Crystal & Symmetry & System & Functional & Remark & Result & expt. \\
\hline
W4SSe7 & Cm, no. 8 & - & DFT-LDA & - & calculated smallest direct gap 1.245 eV & - \\
NaRbSe & F-43m, no. 216 & - & SevenNet-l3i5 (machine-learned potential) & - & elastic constant C11 31.27 GPa; elastic constant C12 12.12 GPa; elastic constant C44 -2.56 GPa & - \\
Au & Im-3m, no. 229 & - & EAM (force field) & - & volume 17.3 Å³/atom & Au (Fm-3m): volume 16.88 Å³/atom (293 K, diffraction) \\
fluorite CeO2 & - & - & DFT (PBE) & - & lowest optical phonon at the zone centre (negative if imaginary) 260.4 cm⁻¹ & - \\
TaZr3C4 & R-3m, no. 166 & - & DFT (PBE) & - & formation energy -0.88 eV/atom & - \\
KI3 & I4/mmm, no. 139 & - & DFT-LDA & doubtful: it relaxed to a cell whose proportions differ from the given one's by over 8% & formation energy -1.07 eV/atom & KI3 (phase not stated): formation enthalpy -76.6 kcal/mol, or -0.83 eV/atom (298 K) \\
NiMnP & P-62m, no. 189 & - & DFT-LDA & - & net magnetic moment 0.67 μB/atom & - \\
AlGaPSb & P3m1, no. 156 & (0001) plane strained biaxially by +3% & r2SCAN+rVV10 & - & volume 25.7 Å³/atom & - \\
PtSnS2Te2 & P2/m, no. 10 & (001) plane strained biaxially by +1.5% & TPSS & - & density of states within about 0.2 eV of the Fermi level 0.198 states/eV per atom & - \\
wurtzite InSb & - & -1.5% strain applied along the [1-100] axis & r2SCAN meta-GGA & - & volume 35.0 Å³/atom & unstrained InSb (F-43m): volume 34.12 Å³/atom (diffraction) \\
calcite-type CoCO3 & - & +1.5% strain applied along the [0001] axis & DFT (PBE) & - & largest spin moment on one atom 2.491 μB; energy relative to the unstrained cell 0.752 meV/atom; uniaxial stress, positive in tension 1.674 GPa & - \\
ZrTiI8 & C2 & -1.5% biaxial strain in the (100) plane, other dimensions held & SevenNet-l3i5+D3(BJ) (machine-learned potential) & - & energy relative to the unstrained cell 1.995 meV/atom; mean in-plane stress, positive in tension -0.600 GPa & - \\